- rock-salt ScN (Fm-3m): AM05 cell volume per atom 11.2 Å3/atom; vs experiment: volume 10.94 Å³/atom (diffraction)
- TiZrBa2Te6 (P-3m1): DFT (PBEsol) cell volume per atom 31.6 Å3/atom
- Al3InP4 (R3m), -0.75% biaxial strain in the (10-10) plane: GFN1-xTB (tight binding) cell volume per atom 22.5 Å3/atom
- PdAg2H4 (I4/mmm): PET-OMAD-S (machine-learned potential) cell volume per atom 10.0 Å3/atom
- Ti2ZrHfO8 (C222), +1% biaxial strain in the (100) plane: vdW-DF cell volume per atom 13.5 Å3/atom
- MgHg3Se4 (Pm): DFT (PBEsol) cell volume per atom 28.3 Å3/atom
- GaIn7 (Cmmm), -0.75% uniaxial strain along [100]: DFT (PBE) cell volume per atom 26.4 Å3/atom
- Ti2SrBaO6 (Fm-3m): WC cell volume per atom 12.3 Å3/atom
- TaTl3Se4 (I-43m): DFT (PBE) cell volume per atom 32.7 Å3/atom
- Sn3Si3N8 (R3): DFT (PBEsol) cell volume per atom 12.2 Å3/atom
- BaSe3 (P-421m), -1.5% uniaxial strain along [100]: PET-OMat-S (machine-learned potential) cell volume per atom 29.6 Å3/atom; vs experiment: unstrained BaSe3 (P-421m): volume 28.15 Å³/atom (diffraction)
- PbCdNa2 (F-43m): PBE+SOC cell volume per atom 26.6 Å3/atom; vs experiment: volume 25.22 Å³/atom (diffraction)
- AlGa2As3 (P3m1): PET-OMAD-S (machine-learned potential) cell volume per atom 22.8 Å3/atom
- wurtzite-derived ZnSiN2, +0.5% biaxial strain in the (001) plane: DFT (PBEsol) cell volume per atom 10.4 Å3/atom
- fluorite-type Sn2Pt: DFT (PBEsol) cell volume per atom 22.4 Å3/atom; vs experiment: volume 22.25 Å³/atom (diffraction)
- Zn6SSe3Te2 (P3m1), at 1.5 GPa: PET-OMat-S (machine-learned potential) cell volume per atom 24.3 Å3/atom